First-principles data

| Compound | Symmetry | Case | lab value | Functional | Calculated max. energy gap near E<sub>F</sub> [eV] | Calculated energy of the lowest unoccupied state relative to the highest occupied state [eV] |
|---|---|---|---|---|---|---|
| iron aluminum silicide (Fe<sub>3</sub>Al<sub>2</sub>Si<sub>3</sub>) | P-1, #2 | - | band gap = 0.18 eV (polycrystal, Arrhenius plot of resistivity) | PBEsol | 0.228 | 0.228 |
| sodium indium bismuth iodide (Na2InBiI6) | #146 | point defect As(Bi), 1 in 4 | - | r2SCANh | 1.875 | 1.875 |
| zinc hafnium oxide (Zn<sub>2</sub>HfO<sub>4</sub>) | C2/m, #12 | sulfur substitutional on oxygen (3-fold site), substituted fraction x = 1/20 | - | HSE06 | 4.105 | 4.105 |
| N-phase NaNbO<sub>3</sub> | - | - | NaNbO3 (orthorhombic perovskite, Pbcm): band gap = 3.45 eV | HSE06 | 4.127 | 4.127 |